Computed values

Crystal & Space group & System & Functional & Remark & Result & observed \\
\hline
CuCaO$_2$ & P4/mmm, No. 123 & - & RPBE & - & density of states within about 0.2 eV of the Fermi level 0.181 states/eV per atom; mean Fermi velocity 6.572 10⁵ m/s & - \\
AuCu3-type In$_3$Sc & - & - & r2SCAN & - & density of states within about 0.2 eV of the Fermi level 0.465 states/eV per atom; shear modulus (Hill average) 25.25 GPa; Young's modulus (Hill average) 66.98 GPa; elastic constant C11 102.9 GPa; elastic constant C12 44.95 GPa; elastic constant C44 23.04 GPa & - \\
Sn$_2$Cu$_5$Ag & Pm, No. 6 & +1.6% uniaxial strain along [001] & LDA & - & density of states within about 0.2 eV of the Fermi level 0.254 states/eV per atom; energy relative to the unstrained cell 0.706 meV/atom; uniaxial stress, positive in tension 1.042 GPa & - \\
NbTaN & P4/nmm, No. 129 & +1.6% uniaxial strain along [110], other dimensions held & PBEsol & - & density of states within about 0.2 eV of the Fermi level 0.538 states/eV per atom; energy relative to the unstrained cell 4.593 meV/atom; uniaxial stress, positive in tension 7.201 GPa & - \\
NiPdSi$_2$ & P2$_1$/m, No. 11 & +1.5% biaxial strain in the (001) plane & PBE & - & density of states within about 0.2 eV of the Fermi level 0.309 states/eV per atom; energy relative to the unstrained cell 4.259 meV/atom; mean in-plane stress, positive in tension 3.329 GPa & - \\
VGe$_3$ & Pm-3n, No. 223 & - & PW91 & - & density of states within about 0.2 eV of the Fermi level 0.571 states/eV per atom; largest spin moment on one atom 1.532 μB & - \\
NbSrO$_3$ & Imma, No. 74 & - & PBE & - & density of states within about 0.2 eV of the Fermi level 0.242 states/eV per atom & - \\
WC-type NbN & - & -3.6% biaxial strain in the (10-10) plane, other dimensions held & LDA & - & density of states within about 0.2 eV of the Fermi level 0.130 states/eV per atom; energy relative to the unstrained cell 84.93 meV/atom; mean in-plane stress, positive in tension -38.23 GPa & - \\
TaMoS$_2$Se$_2$ & P-6m2, No. 187 & - & PBE+D3(BJ) & - & density of states within about 0.2 eV of the Fermi level 0.449 states/eV per atom & - \\
Al$_2$B$_2$N$_3$Sb & P3m1, No. 156 & - & revPBE & - & density of states within about 0.2 eV of the Fermi level 0.200 states/eV per atom & - \\
Fe2CoPt & Pmmm & - & r2SCAN & - & density of states within about 0.2 eV of the Fermi level 0.806 states/eV per atom; mean Fermi velocity 3.458 10⁵ m/s; spin polarisation near the Fermi level -67.27 %; largest spin moment on one atom 3.023 μB & - \\
ordered TiNb$_{0.5}$Ta$_{0.5}$Si$_2$ & Pmmm, No. 47 & +0.8% biaxial strain in the (010) plane & WC & doubtful: the k-mesh, or the interpolation on it, may be too coarse & density of states within about 0.2 eV of the Fermi level 0.544 states/eV per atom & - \\
CoNi2RuSi4 & Pm & at 6 GPa & PBEsol & - & density of states within about 0.2 eV of the Fermi level 0.388 states/eV per atom; spin polarisation near the Fermi level -28.20 %; largest spin moment on one atom 0.232 μB & - \\
Al & I-43d, No. 220 & - & rSCAN & - & density of states within about 0.2 eV of the Fermi level 0.392 states/eV per atom & - \\
PtRu & R-3m, No. 166 & - & LDA & - & density of states within about 0.2 eV of the Fermi level 1.355 states/eV per atom; mean Fermi velocity 4.530 10⁵ m/s & - \\
Ga$_3$InN$_3$Sb & Pmm2, No. 25 & -0.8% uniaxial strain along [100] & PBE+D3(BJ) & - & density of states within about 0.2 eV of the Fermi level 0.137 states/eV per atom & - \\
Zn$_2$AsF & R3m, No. 160 & at 2 GPa & PBEsol & doubtful & density of states within about 0.2 eV of the Fermi level 0.046 states/eV per atom & - \\
Ag6InSn & P4/mmm & -1.5% biaxial strain in the (001) plane & r2SCAN & - & density of states within about 0.2 eV of the Fermi level 0.289 states/eV per atom & - \\
Nb2AsP & Imm2 & - & PBE & - & density of states within about 0.2 eV of the Fermi level 0.189 states/eV per atom & - \\
FeB & Pnma, No. 62 & - & RPBE & - & density of states within about 0.2 eV of the Fermi level 0.766 states/eV per atom; spin polarisation near the Fermi level -74.54 %; largest spin moment on one atom 1.207 μB & ordered moment 1.1 μB (for Fe, 4 K, magnetisation) \\
hexagonal PbPt & - & - & r2SCAN & - & density of states within about 0.2 eV of the Fermi level 0.458 states/eV per atom; mean Fermi velocity 8.728 10⁵ m/s & - \\
hcp Cd & P6$_3$/mmc, No. 194 & at 4 GPa & WC & - & density of states within about 0.2 eV of the Fermi level 0.196 states/eV per atom; mean Fermi velocity 14.71 10⁵ m/s; Drude plasma energy (mean over directions) 8.223 eV; Drude plasma energy (in the basal plane) 7.724 eV; Drude plasma energy (along c) 9.140 eV; resistivity times mean free path, ρλ (mean over directions) 11.64 10⁻¹⁶ Ω m² & - \\
SnNbS$_4$ & P-6m2, No. 187 & - & LDA & - & density of states within about 0.2 eV of the Fermi level 0.519 states/eV per atom & - \\
Bi$_2$P$_2$Se$_3$ & R-3m, No. 166 & - & PBE & - & density of states within about 0.2 eV of the Fermi level 0.268 states/eV per atom & - \\
MoZrS$_4$ & P-6m2, No. 187 & +1.5% uniaxial strain along [11-20] & PBE+D3(BJ) & doubtful & density of states within about 0.2 eV of the Fermi level 0.169 states/eV per atom & - \\
HfCdRb$_2$Se$_4$ & P-6m2, No. 187 & +0.75% biaxial strain in the (0001) plane & rev-vdW-DF2 & doubtful & density of states within about 0.2 eV of the Fermi level 0.547 states/eV per atom & - \\
ScRuFe2O6 & R3, rhombohedral & - & PBE & doubtful & density of states within about 0.2 eV of the Fermi level 0.410 states/eV per atom; spin polarisation near the Fermi level -82.50 %; largest spin moment on one atom 3.401 μB & - \\
VMoSeTe$_3$ & P3m1, No. 156 & - & LDA & - & density of states within about 0.2 eV of the Fermi level 0.397 states/eV per atom; spin polarisation near the Fermi level -35.67 %; largest spin moment on one atom 0.697 μB & - \\
Cu$_2$LaSi$_2$ & I4/mmm, No. 139 & +4.5% uniaxial strain along [110], other dimensions held & PBEsol & - & density of states within about 0.2 eV of the Fermi level 0.294 states/eV per atom; energy relative to the unstrained cell 17.44 meV/atom & - \\
PdPtSi$_2$ & P2$_1$, No. 4 & - & r2SCAN & - & density of states within about 0.2 eV of the Fermi level 0.239 states/eV per atom & - \\
TiVCSn & P3m1, No. 156 & - & revPBE & - & density of states within about 0.2 eV of the Fermi level 0.881 states/eV per atom; mean Fermi velocity 1.861 10⁵ m/s & - \\
MnZrSr$_2$O$_6$ & P4/mmm, No. 123 & - & PBE & not the ground state; doubtful & density of states within about 0.2 eV of the Fermi level 0.171 states/eV per atom; spin polarisation near the Fermi level 65.12 % & - \\